Formula  Symmetry  Case  Theory  Result  experiment
POF  P21  +2.4% uniaxial strain along [001]  HSE06+D3  lattice constant a 4.749 Å; lattice constant b 4.411 Å; lattice parameter c 5.126 Å; ρ 2.145 g/cm^3; ⟨d<sub>NN</sub>⟩ 1.593 Å; smallest first-neighbour distance of oxygen 1.605 Å  -
hafnium titanium palladium arsenide (Hf<sub>2</sub>TiPd<sub>4</sub>As<sub>4</sub>)  Pm, no. 6  -  r2SCAN  lattice constant a 6.487 Å; lattice constant b 3.862 Å; lattice parameter c 7.659 Å; ρ 9.782 g/cm^3; ⟨d<sub>NN</sub>⟩ 2.536 Å; lattice angle β of the conventional cell 90.74 degrees  -
Ti2MoN3  Immm  at 6 GPa  r2SCAN  lattice constant a 2.962 Å; lattice constant b 4.237 Å; lattice parameter c 9.111 Å; ρ 6.789 g/cm^3; ⟨d<sub>NN</sub>⟩ 2.090 Å; smallest first-neighbour distance of nitrogen 2.067 Å  -
CdCr2VO6  R3  R3 order with 100% unlike pairs  r2SCAN  lattice constant a 5.126 Å; lattice parameter c 13.73 Å; ρ 5.793 g/cm^3; ⟨d<sub>NN</sub>⟩ 1.959 Å  -
gallium aluminum nitride (Ga<sub>3</sub>AlN<sub>4</sub>)  P3m1, no. 156  -1.6% uniaxial strain along [0001]  r2SCAN  lattice constant a 3.177 Å; lattice parameter c 20.25 Å; ρ 5.480 g/cm^3; ⟨d<sub>NN</sub>⟩ 1.919 Å; smallest first-neighbour distance of aluminum 1.876 Å; longest Al bond length in the first coordination shell 1.913 Å  -
WMo<sub>2</sub>S<sub>2</sub>Te<sub>4</sub>  P3m1, no. 156  +2% uniaxial strain along [11-20]  r2SCAN+D3(BJ)  lattice constant a 3.398 Å; lattice parameter c 20.97 Å; ρ 7.435 g/cm^3; ⟨d<sub>NN</sub>⟩ 2.612 Å; smallest first-neighbour distance of tungsten 2.455 Å; longest W bond length in the first coordination shell 2.479 Å  -
zirconium titanium sulfide (Zr<sub>3</sub>TiS<sub>8</sub>)  R-3m, no. 166  -  HSE06+D3  lattice constant a 7.198 Å; lattice parameter c 18.27 Å; ρ 3.512 g/cm^3; ⟨d<sub>NN</sub>⟩ 2.483 Å; smallest first-neighbour distance of zirconium 2.538 Å; longest Zr bond length in the first coordination shell 2.551 Å  -
In3GaAl2Sb6  Pm  -  HSE06  lattice constant a 7.785 Å; lattice constant b 4.484 Å; lattice parameter c 11.00 Å; ρ 5.186 g/cm^3; ⟨d<sub>NN</sub>⟩ 2.719 Å  -
C11b Cr2Al  I4/mmm  at 4 GPa  r2SCAN  lattice constant a 2.913 Å; lattice parameter c 8.568 Å; ρ 5.984 g/cm^3; ⟨d<sub>NN</sub>⟩ 2.429 Å; smallest first-neighbour distance of chromium 2.345 Å; longest Cr bond length in the first coordination shell 2.345 Å  Cr2Al (tetragonal, I4/mmm) at ambient pressure: a = 3.004, c = 8.648 Å; Cr2Al (I4/mmm) at ambient pressure: density 5.633 g/cm³ (X-ray)
Sn<sub>2</sub>Ge<sub>5</sub>Se<sub>3</sub>Te<sub>4</sub>  Cm, no. 8  -  r2SCAN  lattice constant a 42.34 Å; lattice constant b 4.143 Å; lattice parameter c 4.529 Å; ρ 5.635 g/cm^3; ⟨d<sub>NN</sub>⟩ 2.724 Å; lattice angle β of the conventional cell 90.85 degrees  -
TiAg<sub>6</sub>Al<sub>5</sub> intermetallic  Cmmm, no. 65  +1.5% biaxial strain in the (001) plane  r2SCAN  lattice constant a 4.124 Å; lattice constant b 12.44 Å; lattice parameter c 7.738 Å; ρ 6.943 g/cm^3; ⟨d<sub>NN</sub>⟩ 2.776 Å; smallest first-neighbour distance of aluminum 2.727 Å  -
Mg<sub>4</sub>RhPd<sub>2</sub>Ag intermetallic  R-3m, no. 166  +1% biaxial strain in the (0001) plane  r2SCAN  lattice constant a 4.524 Å; lattice parameter c 21.82 Å; ρ 6.707 g/cm^3; ⟨d<sub>NN</sub>⟩ 2.677 Å; smallest first-neighbour distance of silver 2.797 Å; longest Ag bond length in the first coordination shell 3.163 Å  -
rutile-type iridium dioxide  -  -  r2SCAN  lattice constant a 4.487 Å; lattice parameter c 3.162 Å; ρ 11.70 g/cm^3; ⟨d<sub>NN</sub>⟩ 1.958 Å; smallest first-neighbour distance of oxygen 1.958 Å; longest O bond length in the first coordination shell 1.994 Å  a = 4.499, c = 3.155 Å (rutile), density 11.72 g/cm³ (tetragonal)
C<sub>4</sub>H<sub>10</sub>F<sub>4</sub>GeS<sub>2</sub>  P2<sub>1</sub>/c, no. 14  at 1.5 GPa  r2SCAN+D3(BJ)  lattice constant a 6.790 Å; lattice parameter c 11.51 Å; ρ 2.324 g/cm^3; ⟨d<sub>NN</sub>⟩ 1.319 Å; smallest first-neighbour distance of carbon 1.082 Å; longest C bond length in the first coordination shell 1.090 Å  C4H10F4GeS2 (P21/c): a = 7.115, b = 11.182 Å (single crystal, 120 K, single-crystal X-ray diffraction, on the paper's own axes)
C<sub>6</sub>H<sub>4</sub>ClNO  P2<sub>1</sub>, no. 4  -  rVV10  lattice constant a 7.167 Å; lattice constant b 3.689 Å; lattice parameter c 11.51 Å; ρ 1.583 g/cm^3; ⟨d<sub>NN</sub>⟩ 1.210 Å; lattice angle β of the conventional cell 102.7 degrees  -
Fe5CoGa2  Pbam  -1.5% uniaxial strain along [100]  PBEsol  lattice constant a 5.017 Å; lattice constant b 10.13 Å; lattice parameter c 3.629 Å; ρ 8.596 g/cm^3; ⟨d<sub>NN</sub>⟩ 2.504 Å; smallest first-neighbour distance of iron 2.505 Å  -
Rb2AgTlF6  Fm-3m  -  r2SCAN  lattice constant a 9.034 Å; ρ 5.380 g/cm^3; ⟨d<sub>NN</sub>⟩ 2.398 Å  -
RuCuAl3  I4mm  -  r2SCAN  lattice constant a 3.123 Å; lattice parameter c 13.87 Å; ρ 6.030 g/cm^3; ⟨d<sub>NN</sub>⟩ 2.555 Å; smallest first-neighbour distance of ruthenium 2.538 Å; longest Ru bond length in the first coordination shell 3.123 Å  -
indium tantalum niobium oxide (In<sub>2</sub>TaNbO<sub>8</sub>)  P2, no. 3  -  PBEsol  lattice constant a 4.845 Å; lattice constant b 5.802 Å; lattice parameter c 5.159 Å; ρ 7.232 g/cm^3; ⟨d<sub>NN</sub>⟩ 1.961 Å; lattice angle β of the conventional cell 91.15 degrees  -
Co<sub>5</sub>Pd intermetallic  P4/mmm, no. 123  +1.5% biaxial strain in the (110) plane  PBEsol  lattice constant a 2.535 Å; lattice parameter c 10.55 Å; ρ 9.835 g/cm^3; ⟨d<sub>NN</sub>⟩ 2.436 Å; smallest first-neighbour distance of palladium 2.535 Å; longest Pd bond length in the first coordination shell 2.663 Å  -
Ti<sub>2</sub>V<sub>2</sub>Si<sub>2</sub>C  Cm, no. 8  at 12 GPa  r2SCAN  lattice constant a 9.800 Å; lattice constant b 2.934 Å; lattice parameter c 7.137 Å; ρ 5.085 g/cm^3; ⟨d<sub>NN</sub>⟩ 2.136 Å; smallest first-neighbour distance of silicon 2.400 Å  -
As<sub>2</sub>SSe<sub>2</sub>  R-3m, no. 166  at 2 GPa  r2SCAN+D3(BJ)  lattice constant a 3.682 Å; lattice parameter c 26.83 Å; ρ 5.374 g/cm^3; ⟨d<sub>NN</sub>⟩ 2.603 Å; smallest first-neighbour distance of arsenic 2.586 Å; longest As bond length in the first coordination shell 2.670 Å  -
ferroelectric orthorhombic hafnium dioxide  -  -  HSE06  lattice constant a 5.213 Å; lattice constant b 5.004 Å; lattice parameter c 5.031 Å; ρ 10.65 g/cm^3; ⟨d<sub>NN</sub>⟩ 2.052 Å  HfO2 (phase not stated): density 10.2 g/cm³
B20 chromium monosilicide  -  -  r2SCAN  lattice constant a 4.558 Å; ρ 5.618 g/cm^3; ⟨d<sub>NN</sub>⟩ 2.283 Å; smallest first-neighbour distance of chromium 2.283 Å; longest Cr bond length in the first coordination shell 2.796 Å  a = 4.607 Å, density 5.42 g/cm³ (cubic)